## IrCu₂Al₃ (space group Fmm2), at 3 GPa
revPBE results
atomic volume: 14 Å³/atom

## SiGe (space group R3)
GFN1-xTB (tight binding) results
atomic volume: 21 Å³/atom

## Mg₂Pd (space group P6₂22)
EAM (force field) results
remark: doubtful: it relaxed to a cell whose proportions differ from the given one's by over 8%
atomic volume: 20 Å³/atom

## MnFeCoNi (space group Pmm2), -1.6% biaxial strain in the (001) plane
MEAM (force field) results
atomic volume: 11 Å³/atom

## CdZnSeTe (space group R3m)
MACE-MPA-0 (machine-learned potential) results
atomic volume: 30 Å³/atom

## Ca₂P (space group R3̄m)
vdW-DF-cx results
atomic volume: 33 Å³/atom

## body-centered cubic silver
SCC-DFTB (tight binding) results
atomic volume: 19 Å³/atom
lab value: Ag (Fm-3m): volume = 16.87 Å³/atom (diffraction)

## GeSi₃ (space group P4̄m2)
LDA results
atomic volume: 20 Å³/atom

## Ga₃AlB₂N₆ (space group Cm), at 10 GPa
LDA results
atomic volume: 9 Å³/atom

## Na₂LiS₃ (space group Amm2), at 1.5 GPa
PET-OMat-S+D3(BJ) (machine-learned potential) results
atomic volume: 19 Å³/atom

## Sc₃InN₄ (space group C2/m), +2.25% biaxial strain in the (001) plane
PET-OMat-S (machine-learned potential) results
atomic volume: 12 Å³/atom

## MoAg (space group Cmmm), -0.8% biaxial strain in the (100) plane
PBEsol results
atomic volume: 16 Å³/atom

## Y2InN3 (space group Immm)
PET-MAD-S 1.6 (machine-learned potential) results
atomic volume: 14 Å³/atom

## NaH₂N (space group P4₂/ncm)
PBE+D3(BJ) results
atomic volume: 9 Å³/atom
lab value: NaH2N (Fddd): volume = 11.79 Å³/atom (diffraction)

## Au₂BaSnO₄ (space group P3̄m1)
PBE results
atomic volume: 20 Å³/atom

## TiNiAs (space group Pnma)
PBE results
atomic volume: 14 Å³/atom

## Ti₃IrSi₄ (space group Pm), -0.5% biaxial strain in the (001) plane
r2SCAN results
atomic volume: 14 Å³/atom

## TaNb₂CN₂ (space group P3m1)
PBEsol results
atomic volume: 11 Å³/atom

## Zr₃Ge₃N₈ (space group R3), +0.8% biaxial strain in the (0001) plane
SevenNet-l3i5 (machine-learned potential) results
remark: doubtful: it relaxed to a cell whose proportions differ from the given one's by over 8%
atomic volume: 13 Å³/atom

## SnTiTe4 (space group P-3m1), at 4.5 GPa
LDA results
atomic volume: 25 Å³/atom

## HfZrS₄ (space group P4/nbm)
PBEsol results
atomic volume: 20 Å³/atom

## Au7Ag (space group Pmmm), +1.5% uniaxial strain along [001]
PBE+D3(BJ)+SOC results
atomic volume: 17 Å³/atom

## TiWO₅ (space group Pmn2₁), at 6 GPa
PBEsol results
atomic volume: 13 Å³/atom

## TiMoN₂ (space group P6̄), -1.5% uniaxial strain along [1-100]
PBEsol results
atomic volume: 10 Å³/atom